{"formula": "ordered Si0.5Ge0.5", "sg": "P63mc", "case": "-4.5% biaxial strain in (11-20), no Poisson relaxation", "xc": "PET-OMAD-S (machine-learned potential)", "remark": "without LO-TO splitting", "highest phonon wavenumber at q = 0 (without LO–TO splitting) [1/cm]": 532, "observed": "Si0.5Ge0.5 (diamond-type random alloy, Fd-3m): highest zone-centre phonon 490 cm⁻¹ (film, 300 K, Raman scattering)"}
{"formula": "AlGa3InN8Y3", "sg": "Pm", "case": "under uniaxial strain of +2% in the [001] direction", "xc": "PET-OMAD-S+D3(BJ) (machine-learned potential)", "energy relative to the unstrained structure [meV/atom]": 1.898, "tension-positive uniaxial stress [GPa]": 2.228}